Simulation summary

Task: estimate the PET-OMAD-S (machine-learned potential) result for SiGeO<sub>4</sub> (#20).
Answer: volume 14.6 Å³ per atom

Q: What does DFT-PBEsol give for HgZnCdSe3 (Cc) (+2% uniaxial strain along [010])?
A: The volume is 26.4 Å³ per atom.

Q: What does mBJ give for Li<sub>3</sub>TaO<sub>4</sub> (trilithium tantalate) (#12) (biaxial ε<sub>∥</sub> = +2%, (001) plane)?
A: The theoretical smallest direct gap is 4.205 eV.
Experiment gives unstrained Li3TaO4 (alloy, Fm-3m) a smallest direct gap of 4.95 eV (diffuse reflectance).

Q: What does PET-MAD-S 1.6 (machine-learned potential) give for In<sub>4</sub>Te<sub>3</sub>S (#6) (remark: doubtful: it relaxed to a cell whose proportions differ from the given one's by over 8%)?
A: The volume is 30.9 Å³ per atom.